DFT results

We ran DFT-PBE on the orthorhombic Ta$_{2}$O$_{5}$(010) surface [Cmmm] (19.5 Å thin film) and found that its electron affinity χ is 4.54 eV. In experiments on Ta2O5 (phase not stated), the electron affinity is 3.3 eV. We ran PBE+rVV10L on monoclinic Mo$_{4}$Nb$_{3}$ [C2/m] (remark: doubtful: it includes the strain energy of another functional's geometry) and found that its formation energy is -0.10 eV atom⁻¹. When the tetragonal Al$_{2}$AgCo(110) surface [P4/mmm] (6.0 Å thin film) is calculated with DFT-PBEsol, the E$_{surf}$ is 1.67 J/m2. When orthorhombic ordered Ge$_{0.5}$Si$_{0.5}$O$_{2}$ [Cmmm] is calculated with DFT-HSE06, the theoretical VBM–CBM gap is 4.95 eV. When the alpha-Sc(0001) surface (5.2 Å thin film) is calculated with DFT-PBE, the electronic DOS in a window of about ±0.2 eV centered on the Fermi energy is 2.997 states/eV per atom. When bcc Cr is calculated with DFT-PBE, the electronic DOS in a window of about ±0.2 eV centered on the Fermi energy is 0.716 states/eV per atom and the average band velocity magnitude at E$_{F}$ is 5.157 10⁵ m/s. We ran PBEsol+D3(BJ) on a 2D form of gamma-GaSe (layer count 3) and found that its theoretical VBM–CBM gap is 1.18 eV. Experiment gives GaSe (R3m) a band gap of 2.3 eV (film, doped, 3 layers, 77 K, Scanning tunnelling spectroscopy). When orthorhombic ordered HfSi$_{0.5}$Ge$_{0.5}$O$_{4}$ [Fmm2] is calculated with DFT-r2SCAN (remark: doubtful: it includes the strain energy of another functional's geometry), the formation energy is -2.91 eV atom⁻¹. We ran DFT (LDA) on a 2D form of monoclinic InBiTe$_{3}$ [C2/m] (layer count 2) (remark: doubtful: the gap is so narrow that the bands may be crossed or inverted) and found that its theoretical VBM–CBM gap is 0.07 eV. When the hexagonal TlYMg(10-10) surface [P-62m] (13.1 Å thin film) is calculated with DFT-PBE, the work function is 3.42 eV. When rhombohedral ordered Hf$_{1.5}$Zr$_{0.5}$Mo$_{0.5}$W$_{0.5}$N$_{3}$ [R3] is calculated with DFT-r2SCAN, the atomic volume is 11.4 A^3/atom. When a 2D form of trigonal ZrSSe [P3m1] (layer count 2) is calculated with HSE06@PBE (remark: doubtful), the electron affinity χ is 4.85 eV. When the L12 Ni$_{3}$Pt(111) surface (10.6 Å thin film) is calculated with PW91 (remark: doubtful), the electronic DOS in a window of about ±0.2 eV centered on the Fermi energy is 1.689 states/eV per atom. When monoclinic ordered In$_{0.2}$Ga$_{0.4}$Al$_{0.4}$As$_{0.2}$P$_{0.8}$ [Cm] is calculated with DFT-PBE, the atomic volume is 22.4 A^3/atom. When Sn substituting for Hf (site 1 of 2) in HfZrN2 [P4/nmm] (12.5% Sn) is calculated with DFT-PBEsol, the electronic DOS in a window of about ±0.4 eV centered on the Fermi energy is 0.303 states/eV per atom. When the fluorite-type CoSi$_{2}$(110) surface [Fm-3m] (3.8 Å thin film) is calculated with DFT (LDA), the electronic DOS in a window of about ±0.2 eV centered on the Fermi energy is 0.642 states/eV per atom. We ran PET-OMAD-S (machine-learned potential) on the tetragonal ordered Hf$_{0.5}$Ti$_{0.5}$N(100) surface [P4/nmm] (4.7 Å thin film) and found that its E$_{surf}$ is 2.96 J/m2. When a neutral H interstitial in orthorhombic BiSeBr [Pnma] (24-atom supercell, elemental reference states) is calculated with PBE+D3(BJ), the E$_{form}$ is 1.22 eV. We ran DFT (LDA) on the (100) surface of C54 TiSi2 [Fddd] (3.6 Å film) and found that its electronic DOS in a window of about ±0.2 eV centered on the Fermi energy is 0.659 states/eV per atom. When an As-for-Se substitution (site 5 of 5) in a sheet of Ga$_{6}$Se$_{5}$S (sublattice concentration 1/15) is calculated with HSE06@PBE (remark: doubtful), the ionization energy is 5.95 eV. We ran DFT-PBEsol on the cubic TaC(110) surface [F-43m] (6.8 Å thin film) and found that its E$_{surf}$ is 2.40 J/m2. Measurements on TaC (phase not stated) find a mean surface energy of 1.29 J/m² (1373 K). When a neutral Ti vacancy (site 1 of 3) in monoclinic ordered TiSi$_{0.875}$Ge$_{0.125}$ [C2/m] (32-site supercell) is calculated with DFT-PBE, the electronic DOS in a window of about ±0.4 eV centered on the Fermi energy is 0.626 states/eV per atom. We ran DFT-PBEsol on the tetragonal Zn$_{2}$PdTi(110) surface [P4/mmm] (4.2 Å thin film) and found that its electronic DOS in a window of about ±0.2 eV centered on the Fermi energy is 0.947 states/eV per atom. When rhombohedral AlScY$_{2}$O$_{6}$ [R-3] is calculated with DFT-PBE, the crystal density is 4.931 g/cm³, the nearest-neighbor distance averaged over all atoms is 2.006 Å, the a is 5.520 Å, the lattice parameter c is 13.24 Å and the average bond length from Y to its 3 closest atoms is 2.233 Å. We ran LAK on CaPbTi2O6 [Pmm2] and found that its theoretical largest energy gap near the Fermi level is 2.988 eV and its theoretical energy separation between the highest filled and lowest empty states is 2.988 eV. When the monoclinic Si$_{2}$GeN$_{4}$(010) surface [P2$_{1}$/m] (5.9 Å thin film) is calculated with DFT-PBEsol, the E$_{surf}$ is 2.52 J/m2. We ran vdW-DF2 on trigonal HfSeTe [P3m1] and found that its electronic DOS in a window of about ±0.2 eV centered on the Fermi energy is 0.182 states/eV per atom and its average band velocity magnitude at E$_{F}$ is 3.858 10⁵ m/s. We ran DFT-PBE on a P-for-O substitution (next to 1 Ta) in monoclinic Ta$_{2}$ScYO$_{8}$ [P2] (sublattice concentration 1/16) and found that its substitution energy is 7.26 eV. We ran DFT-PBE on a neutral Al vacancy in rhombohedral AlGaNP [R3m] (28-atom supercell, elemental reference states) and found that its E$_{form}$ is 3.17 eV. When the (11-20) surface of α-LiAlO2 [R-3m] (8.5 Å film) is calculated with DFT-PBE, the theoretical minimum vertical band gap is 3.549 eV. We ran DFT-PBEsol on the cubic PbAuY(110) surface [F-43m] (9.5 Å thin film) and found that its E$_{surf}$ is 1.20 J/m2. We ran HSE03 on a neutral In-on-Ga antisite in a sheet of InGaSe2 (48-atom cell) and found that its theoretical largest energy gap near the Fermi level is 2.175 eV and its theoretical energy separation between the highest filled and lowest empty states is 2.175 eV.